Compound  Space group  Case  Method  Remark  Ionization potential [eV]  experiment
delafossite AgRhO2 (11-20) surface  R-3m  slab thickness = 6.2 Å  SCAN  -  4.71  -
trigonal BeCl2  P-3m1  nanosheet, layer number N = 1  LDA  -  7.79  -
zinc-blende ZnS  F-43m  (110) surface, 13.3 Å film  PBE  -  6.01  ionisation energy 7.5 eV ((110) face, photoemission)
HfSiO4  I41/amd  (110) surface, 9.3 Å film  r2SCAN  -  8.26  -
orthorhombic GeS  Pnma  sheet, 1 layer  TPSS  -  4.97  GeS (orthorhombic layered, Pnma): ionisation energy 5.74 eV (XPS)
Al2SeS  Pmn21  (100) surface, 5.6 Å film  r2SCAN  -  5.18  -
orthorhombic Ag2Se (100) surface  Cmcm  slab thickness = 9.2 Å  HSE06@PBE  -  6.17  -
ScBiSSeTe  -  neutral Se vacancy (next to 2 Bi and 1 Sc) in a sheet, 20-atom cell  LDA  doubtful  5.26  -
θ-Al2O3  C2/m  (110) surface, 5.7 Å film  r2SCAN  -  7.49  -
orthorhombic TiPtSi2 (100) surface  Pmn21  slab thickness = 3.6 Å  PBE  -  3.87  -
tetragonal Sr2ZrTiO6 (100) surface  I4/m  slab thickness = 8.4 Å  PBEsol  -  6.09  -
orthorhombic tridymite (SiO2)  C2221  (110) slab, slab thickness = 4.4 Å  PBE0@PBE  -  10.14  SiO2 (amorphous): ionisation energy 9.4 eV
tetragonal Li2ScInO4 (100) surface  I-4m2  slab thickness = 8.5 Å  r2SCAN  -  5.45  -
cubic K2SiF6 (110) surface  -  slab thickness = 11.4 Å  PBE  -  8.34  -
monoclinic HfZrS4  C2/m  nanosheet, 2-layer  r2SCAN  -  6.73  -
trigonal In2GaSb3 (11-20) surface  P3m1  slab thickness = 4.5 Å  PBEsol  -  4.84  -
tetragonal ZrSiO4 (110) surface  I41/amd  slab thickness = 7.0 Å  PBE  -  7.78  -
monoclinic Hf2SnS6  C2/m  nanosheet, 2-layer  PBE+D3(BJ)  -  6.52  -
monoclinic ZrTiO4 (001) surface  P2/c  slab thickness = 10.2 Å  HSE06  -  7.06  -
cubic Rb2NiF6 (110) surface  Fm-3m  slab thickness = 5.9 Å  PBE  -  7.75  -
LaSbTe  P4/nmm  (100) surface, 8.7 Å film  PBEsol  -  4.35  -
zinc-blende GaP (110) surface  F-43m  slab thickness = 9.6 Å  rSCAN  -  5.66  ionisation energy 6.01 eV ((110) face)
CsCl  -  (001)-cut slab, ~14 Å thick, outermost Cs replaced by Tl  SCAN  -  6.48  -
WTe2  -  neutral Te vacancy in a sheet, 36-atom cell  LDA  doubtful  4.87  -
Sn2Pt2S3Se5  Pm  sheet, 1 layer  r2SCAN+rVV10  doubtful  6.26  -
WS2  -  nanosheet  RPBE  -  5.60  -
monoclinic Sc2AlN3 (010) surface  C2/c  slab thickness = 13.9 Å  RPBE  -  3.58  -
monoclinic MgGeO3 (001) surface  C2/m  slab thickness = 11.9 Å  r2SCAN  -  7.52  -
ZrSSe  -  sheet  PBEsol  doubtful  5.81  -
cubic BaF2  Fm-3m  (111) surface, 18.0 Å film  PBE  -  7.25  -
Na3PS4  I-43m  (001) surface, 17.3 Å film  PBEsol  -  5.71  -
TlGa3Ge4Te4  Cm  sheet, 2 layers  PBE+D3  doubtful  4.23  -